First-principles data

Crystal; Symmetry; Case; measured; Method; Remark; E_f [eV/atom]
O4 Ti1 W1; Cm, no. 8; -; -; PW91; doubtful: it includes the strain energy of another functional's geometry; -2.5
HfWC; P3m1; -; -; DFT (PBEsol); -; -0.5
Ba1 K1 Na1 O4 Sn1; P-1, no. 2; -; -; PBE+D3(BJ); doubtful: it includes the strain energy of another functional's geometry; -1.9
ordered SnTe0.75Se0.25; Pm-3m, no. 221; -; -; DFT (PBE); -; -0.3
Bi1 S1 Sb1 Te2; R3m, no. 160; freestanding sheet, 1-layer slab; -; MACE-MPA-0+D3(BJ) (machine-learned potential); -; -0.2
Lu3TaO7; C2221; -; -; MACE-MPA-0 (machine-learned potential); -; -3.6
NiO2 (nickel dioxide); I4/m, no. 87; -; -; DFT (PBEsol); -; -0.7
TiSi2-type titanium digermanide; -; -; -; DFT-LDA; doubtful: it includes the strain energy of another functional's geometry; -0.5
Cd1 Pb1 Se1 Te1; R3m, no. 160; -; -; DFT (PBE); -; -0.4
rock-salt NaCl; Fm-3m; -; formation enthalpy = -411 kJ/mol (298 K, thermochemical table); LAK; doubtful: it includes the strain energy of another functional's geometry; -2.2
ordered GaHf0.5Zr0.5P2F; Imm2, no. 44; -; -; PET-MAD-S 1.6+D3(BJ) (machine-learned potential); -; -1.1
As1 In1 Mg10; Amm2, no. 38; -; -; PBE+D3(BJ); doubtful: it includes the strain energy of another functional's geometry; -0.1
Bi3 Sb1 V6; R3m, no. 160; -; -; PET-MAD-S 1.6 (machine-learned potential); -; 0.0
Fe1 Mo1 P1; Pnma, no. 62; -; -; MACE-MPA-0 (machine-learned potential); -; -0.6
C2 Hf2 N1 Zr1; P2/m, no. 10; -; -; DFT (PBE); doubtful: it includes the strain energy of another functional's geometry; -1.3
BaReH9 (barium nonahydridorhenate); P63/mmc, no. 194; -; -; PET-OMAD-S (machine-learned potential); -; -0.3